DFT results

Task: estimate the DFT (PBEsol) result for ordered FeS₀.₅Se₀.₅ in P2₁/m.
Answer: mass per unit volume 6.687 g/cc, mean nearest-neighbour distance 2.303 Å, lattice parameter along the a axis 5.639 Å, length of lattice vector b 3.448 Å, c-axis length 6.064 Å and conventional unit cell angle β 110.3 °

Task: estimate the DFT (PBEsol) result for ordered Hf₀.₅Zr₀.₅ in R3̄m.
Answer: lowest zone-centre optic mode frequency (negative when imaginary) 59.80 cm⁻¹

Q: What does SevenNet-l3i5 (machine-learned potential) give for a 2D slab of ordered GeS₀.₅Se₀.₅ (isotropic in-plane strain of +2%)?
A: The strain energy is 3.757 meV per atom and the average in-plane stress (tensile positive) is 0.692 N/m.

Q: What does rigid-ion Morse (force field) give for BaSrTi2O6 in Fm-3m (+4.5% biaxial strain in the (001) plane, other dimensions held)?
A: The strain energy is 49.56 meV per atom and the average in-plane stress (tensile positive) is 12.53 GPa.

Task: estimate the PET-MAD-S 1.6 (machine-learned potential) result for CoNiAs₂ in P3̄m1 (ε_[112̄0] = -0.8%, uniaxial).
Answer: lowest zone-centre optic mode frequency (negative when imaginary) 122.4 cm⁻¹

Q: What does AM05 give for GeSi₆C₇ in R3m (ε_[112̄0] = +1%, uniaxial)?
A: The harmonic mean of the directional hole effective masses is 0.598 m0.

Task: estimate the DFT (r2SCAN) result for NiPdGe2 in Pmn21 (-1.5% biaxial strain in the (001) plane).
Answer: cell volume per atom 14.6 Å³/atom

Task: estimate the DFT (LDA) result for hcp ruthenium metal in P6₃/mmc (+1% (0001) biaxial strain).
Answer: DOS within ~0.2 eV of EF 0.772 states/eV per atom and avg. Fermi velocity vF 6.928 10⁵ m/s

Q: What does MACE-MPA-0 (machine-learned potential) give for rutile magnesium fluoride (P = 5 GPa)?
A: The cell volume per atom is 10.8 Å³/atom.
In the lab, MgF2 (P42/mnm) at ambient pressure shows a volume of 10.87 Å³/atom (diffraction).

Task: estimate the DFT (PBE) result for PrNiIn4 in Cmcm (remark: 4f levels left out).
Answer: computed Eg sampled on the k-grid (possibly larger than the full-zone gap, set to 0 when less than 0.1 eV) 0.00 eV

Q: What does r2SCANh give for ordered AlSb₀.₂₅As₀.₇₅ in P4̄3m?
A: The computed minimum direct band gap is 1.566 eV.

Q: What does DFT (PBE) give for CaGa₄O₇ in C2/c (+1% (001) biaxial strain) (remark: doubtful)?
A: The harmonic mean of the directional hole effective masses is 1.761 m0.

Task: estimate the DFT (PBEsol) result for Co₃Ni₃Cd₂N₂ in Pmmm ([100] axis strained by +4.5%, remaining dimensions unchanged).
Answer: DOS within ~0.2 eV of EF 0.880 states/eV per atom, spin polarisation of the electronic states near the Fermi level -49.82 %, largest single-site spin moment (m_max) 1.067 Bohr magnetons, strain energy 22.52 meV per atom and tension-positive uniaxial stress 13.55 GPa

Task: estimate the revPBE result for MgY₂Te₄ in P6̄m2 (-1% (0001) biaxial strain).
Answer: conduction-band effective mass 1.03 m0

Task: estimate the DFT (PBE) result for VNBr in P-3m1 (on the lattice of TaNBr).
Answer: DOS within ~0.4 eV of EF 0.687 states/eV per atom, spin polarisation of the electronic states near the Fermi level 58.61 % and largest single-site spin moment (m_max) 1.152 Bohr magnetons

Q: What does DFT (PBEsol) give for In2Ga3AlN6 in Cm?
A: The conduction-band effective mass is 0.14 m0.

Q: What does PET-OMAD-S (machine-learned potential) give for Zr₂VNb₂N₅ in R3m?
A: The bulk modulus is 259 GPa.

Q: What does DFT (PBE) give for a 2D slab of BeSiCTe?
A: The lattice parameter along the a axis is 3.501 Å, the mean nearest-neighbour distance is 2.029 Å and the thickness excluding van der Waals radii is 3.444 Å.

Task: estimate the DFT (PBEsol) result for GePbCSn in P3m1 (+3% (0001) biaxial strain).
Answer: DOS within ~0.2 eV of EF 0.233 states/eV per atom, strain energy 15.61 meV per atom and average in-plane stress (tensile positive) 3.588 GPa

Q: What does DFT (PBE) give for ordered Hf₀.₂₅Zr₀.₇₅O₂ in P1 (biaxially strained by -4.5% in the (001) plane, cell otherwise fixed)?
A: The mean nearest-neighbour distance is 2.030 Å, the minimum first-shell distance around Zr is 1.996 Å and the maximum first-shell Zr–neighbour separation r_max is 2.240 Å.

Task: estimate the DFT (LDA) result for BeMg₃Hg₃Se₇ in R3m.
Answer: cell volume per atom 25.3 Å³/atom

Task: estimate the DFT (r2SCAN) result for HfTa2C2Si in P-3m1.
Answer: computed band gap 0.00 eV

Q: What does mBJ give for ScCuTi₂O₆ in I4̄2m?
A: The conduction-band effective mass is 1.95 m0.

Task: estimate the LDA+U result for ordered MnZr₀.₅Ti₀.₅O₃ in R3 (+1.2% (0001) biaxial strain) (remark: not the ground state).
Answer: magnetic moment 1.00 μB/atom

Task: estimate the MACE-MPA-0 (machine-learned potential) result for Mn₃Ag₂Cu₅ in P4/mmm (remark: without LO-TO splitting).
Answer: highest-frequency Γ mode without LO–TO splitting 224 cm⁻¹

Task: estimate the DFT (PBEsol) result for ordered Zr₀.₈Hf₀.₂O₂ in Immm (P = 6 GPa).
Answer: cell volume per atom 10.6 Å³/atom

Task: estimate the rev-vdW-DF2 result for hexagonal Ge2Sb2Te5 in P-3m1 (+2% uniaxial strain along [11-20]).
Answer: average strain perpendicular to the loading direction -0.573 %

Task: estimate the DFT (r2SCAN) result for rhombohedral perovskite potassium niobium oxide (+1.6% (0001) biaxial strain).
Answer: conduction-band effective mass 0.97 m0

Task: estimate the DFT (r2SCAN) result for delafossite cuprous chromite (remark: not the ground state).
Answer: largest single-site spin moment (m_max) 2.898 Bohr magnetons
Experimentally, CuCrO2 (R-3m) has an ordered moment of 2.8 μB (for Cr, give or take 0.2, the largest moment of an elliptical helix, at 5 K, by neutron diffraction, on a single crystal).

Task: estimate the HSE06@PBE result for ordered BeI₁.₂₅Br₀.₇₅ in P1 (biaxially strained by -1.5% in the (001) plane, cell otherwise fixed).
Answer: computed band gap 5.26 eV

Task: estimate the DFT (r2SCAN) result for Ir₂CoNi₅Si₈ in Pm (+4.5% (001) biaxial strain).
Answer: computed band gap 0.00 eV

Q: What does LDA+U give for Cu₂ZnSnS₄ (copper zinc tin sulfide) in I4̄2m (+2.4% (100) biaxial strain)?
A: The strain energy is 5.538 meV per atom and the average in-plane stress (tensile positive) is 1.986 GPa.